TiTaNbRh (space group No. 99) by PET-OMat-S (machine-learned potential) -> volume 16.7 Å³ per atom
SrCaAg (space group No. 107) by r²SCAN -> volume 34.1 Å³ per atom
LiAgCdGeSe$_{3}$Te (space group No. 1) by PET-OMat-S (machine-learned potential) -> volume 27.7 Å³ per atom
orthorhombic perovskite NaCoF$_{3}$ by HSE (remark: not the ground state) -> volume 11.9 Å³ per atom; vs experiment: volume 11.83 Å³/atom (293 K, diffraction)
Ti$_{3}$MoNi$_{2}$ (space group No. 123) by PET-OMat-S (machine-learned potential) -> volume 14.4 Å³ per atom
Yb$_{2}$Ni$_{4}$AsP$_{3}$ (space group No. 38) by HSE -> volume 14.4 Å³ per atom
Mg$_{2}$In$_{7}$ (space group No. 162) by GGA-PBEsol -> volume 24.5 Å³ per atom
V$_{3}$C (space group No. 62) by SevenNet-0 (machine-learned potential) -> volume 11.1 Å³ per atom
TaNbWRu (space group No. 216) by r²SCAN -> volume 16.3 Å³ per atom
ZnGaNO (space group Pmc21) by SevenNet-l3i5 (machine-learned potential) -> volume 12.1 Å³ per atom
RbLi₂BrCl₂ (space group Immm, #71) by vdW-DF-cx -> volume 24.8 Å³ per atom
rhombohedral LaFeO$_{3}$ by MS-PBEl -> volume 12.3 Å³ per atom; vs experiment: LaFeO3 (Pnma): volume 12.10 Å³/atom (50 K, diffraction)